Computed values

Crystal	Space group	System	Theory	Remark	Result	measured
ordered W0.5Mo0.5S0.75Te1.25	Pm	-3.6% biaxial strain in the (001) plane	PBE0@PBE	-	computed smallest direct gap 1.635 eV	-
hexagonal lanthanum(III) chloride	-	-	WC	-	volume 26.1 Å³ per atom	-
hexagonal lanthana	-	-	PBEsol	-	volume 15.9 Å³ per atom	La2O3 (Ia-3): volume 18.62 Å³/atom (diffraction)
PbGe2S3	Immm	-	r2SCAN	-	volume 22.1 Å³ per atom	-
SrZrO3	P63/mmc	-	PBEsol	-	density 5.153 g/cm³; mean distance to the nearest neighbour 2.170 Å; lattice constant a 5.874 Å; lattice constant c 14.68 Å; mean distance from the Zr site to its 6 nearest neighbours 2.083 Å	SrZrO3 (Pnma): density 5.45 g/cm³
TiMoSe4	P-6m2	-	PBE+D3(BJ)	-	volume 20.3 Å³ per atom	-
inverse spinel nickel gallate	Imma	-	PBE+U	-	energy of formation -2.01 eV per atom	-
Ru2 Ti1 W1	P4/mmm	-	r2SCAN	-	density of states within about 0.2 eV of the Fermi level 0.669 states/eV per atom; mean Fermi velocity 4.653 10⁵ m/s	-
Co1 Cu1 Fe2	I4/mmm	-	EAM (force field)	-	shear modulus (Hill average) 40.51 GPa; Young's modulus (Hill average) 110.2 GPa; highest zone-centre vibration of the computed cell 284.9 cm⁻¹; energy relative to the Pmmm order 0.548 meV/atom; Poisson's ratio (Hill average) 0.359; longitudinal speed of sound in a polycrystal 4.716 km/s	-
Sr3MgPtO6	R-3c	-	HSE06@PBE	-	computed band gap 4.59 eV	-
Al1 B1 N2	P-3m1	at 6 GPa	PBE+D3(BJ)	-	hole mass (harmonic mean over directions) 2.292 m_e	-
sphalerite-type cadmium telluride	-	+1% uniaxial strain along [001], other dimensions held	Stillinger-Weber (force field)	without LO-TO splitting	top optical phonon 169 cm⁻¹	unstrained CdTe (F-43m): highest zone-centre phonon 141 cm⁻¹ (Raman scattering)
2H-tungsten diselenide	P63/mmc	-	GFN1-xTB (tight binding)	-	lowest optical phonon at the zone centre (negative if imaginary) 23.65 cm⁻¹	-
Al1 Ga1 O3	Pm-3m	-	PBE	-	energy of formation -1.56 eV per atom	-
Al1 Ga1 N1 P1	Pm	-	MACE-MPA-0 (machine-learned potential)	-	lowest optical phonon at the zone centre (negative if imaginary) 106.3 cm⁻¹	-
B2 Ba2 Cu1 O6	R-3m	at 12 GPa	PBE	-	lattice constant a 5.300 Å; lattice constant c 15.63 Å; density 5.971 g/cm³; mean distance to the nearest neighbour 1.685 Å	-
ordered Cd0.8Hg0.2S0.4Te0.6	Cm	+2% biaxial strain in the (100) plane	HSE06@PBE	-	computed smallest direct gap 0.749 eV	-
Nb3 O8 W1	Cmmm	+1% biaxial strain in the (010) plane	LDA	-	density of states within about 0.4 eV of the Fermi level 0.478 states/eV per atom	-
Ge1 Sn2 Te3	P-3m1	-2% biaxial strain in the (11-20) plane	PBEsol	-	strain normal to the (11-20) plane 1.762 %	-
ScGe2SbSe5	P3m1	-3% uniaxial strain along [1-100]	rev-vdW-DF2	-	volume 23.8 Å³ per atom	-
Cu3 Se2 Te1	P3m1	+3% biaxial strain in the (0001) plane, other dimensions held	PBEsol	-	density of states within about 0.4 eV of the Fermi level 0.363 states/eV per atom; energy relative to the unstrained cell 14.61 meV/atom	-
CsAlO2	Fd-3m	+2% biaxial strain in the (001) plane, other dimensions held	PBE	-	computed band gap 3.90 eV	-
cesium peroxide	Immm	+1% uniaxial strain along [001]	HSE06@PBE	-	computed band gap 3.40 eV	-
Pb1 Te3 Zn2	P3m1	-	rev-vdW-DF2	-	volume 33.9 Å³ per atom	-